Computed values

compound	space group	system	functional	theoretical bandgap energy [eV]	measured
Ta₂Sb	P4/nmm, tetragonal	-	DFT (r2SCAN)	0.00	-
Ge₆Si₁₁	R3̄m, rhombohedral	-	hybrid DFT (HSE06)	1.57	-
Ba₃MoO₆	P4/m, tetragonal	no spin	r²SCANh	3.31	-
Be₂SiO₄	I4̄2d, tetragonal	-	hybrid DFT (HSE06)	8.03	Be2SiO4 (R-3): band gap = 8.5 eV (single crystal, 300 K, estimate from VUV reflection and luminescence excitation spectra)
Ca₁₃Pb₂Ti₁₅Tc₂O₄₈	P1, triclinic	-	hybrid DFT (HSE06)	2.06	-
Th₆N₅F	C2/m, monoclinic	-	DFT (PBEsol)	0.00	-
Gd₂IrO₆	P2₁2₁2₁, orthorhombic	-	DFT (r2SCAN)	1.02	-
MgGe₂₈MoTe₆Se₂₄	P1, triclinic	-	hybrid DFT (HSE06)	0.00	-
Rb₂TeO₄	C2/m, monoclinic	-	DFT (r2SCAN)	3.39	-
Sr₂Bi	P4/nmm, tetragonal	-	DFT (r2SCAN)	0.30	-
Ag2CuGaS4	I-42m	-	DFT (r2SCAN)	0.00	-
In2(CN2)3	P63/mcm	-	hybrid DFT (HSE06)	1.76	-